Calculations on BaZnMgTe3 in Cmcm with PBEsol yield a formation energy from the elements of -0.9 eV per atom. Calculations on hexagonal Ti4AuSiN2 in P-6m2, No. 187 with PBEsol yield a formation energy from the elements of -1.3 eV per atom. With HSE06, we obtain for hexagonal Fe3Cu3Sb2As in P-6, No. 174 (remark: not the ground state) a formation energy from the elements of 0.1 eV per atom. With HSE06, we obtain for rhombohedral Ga3B2P3Sb2 in R3m, No. 160 (under biaxial strain of +0.5% in the (0001) plane) a V/N of 20 Å³ per atom. With r2SCAN, we obtain for orthorhombic Hf6NbCr2In3 in Cmmm, No. 65 a density of electronic states g(E) within roughly 0.4 eV on either side of the Fermi level of 0.688 states/eV per atom, a largest normal-mode wavenumber at the simulation cell's Brillouin-zone center of 229.2 cm^-1 and an alloy formation enthalpy from the P4/mmm parent compounds Hf2CrIn and Hf2NbIn of 18.02 meV/atom. Calculations on orthorhombic ZnGa2SnN4 in Pmm2, No. 25 with r2SCAN yield a V/N of 12 Å³ per atom. With r2SCAN, we obtain for antiperovskite Sr3SnO a largest normal-mode wavenumber at the simulation cell's Brillouin-zone center of 251.1 cm^-1. Calculations on CaO in P42/mnm with SevenNet-0 (machine-learned potential) yield a V/N of 19 Å³ per atom. Experimentally, CaO (Fm-3m) has a volume of 13.97 Å³/atom (293 K, diffraction).